When a (110)-oriented monoclinic GaAlO3 surface (11.6 Å thick) is calculated with HSE06@PBE, the calculated min. direct gap is 3.736 eV. Experimentally, GaAlO3 (alloy, R-3c) has a band gap of 6.45 eV (film, XPS energy-loss onset).
When SnSSe (P3m1) is calculated with HSE06@PBE, the calculated min. direct gap is 1.561 eV.
When a sheet of ZnGeBr6 (R3) (thickness of 3 layers) is calculated with HSE06@PBE, the calculated min. direct gap is 2.406 eV.
When In6SbAs2P3 (P31m) is calculated with HSE06, the calculated min. direct gap is 0.571 eV.
When a (010)-oriented M'-YTaO4 surface (P2/c) (16.6 Å thick) is calculated with HSE06@PBE, the calculated min. direct gap is 6.191 eV. As measured, bulk YTaO4 (C2/c) has a band gap of 5.0 eV (transmittance).
We ran HSE06 on a (100)-oriented AlNbO4 surface (P2_1) (14.6 Å thick) and found that its calculated min. direct gap is 4.026 eV.
We ran HSEsol on a (100)-oriented GeSi5 surface (Imm2) (H-capped slab of thickness 7.8 Å) and found that its calculated min. direct gap is 1.840 eV.
When a (100)-oriented HfO2 surface (P4_2/nmc) (8.9 Å thick) is calculated with HSE06@PBE, the calculated min. direct gap is 4.962 eV. In the lab, bulk HfO2 (monoclinic, P21/c) shows a smallest direct gap of 5.61 eV (powder, 300 K, diffuse reflectance).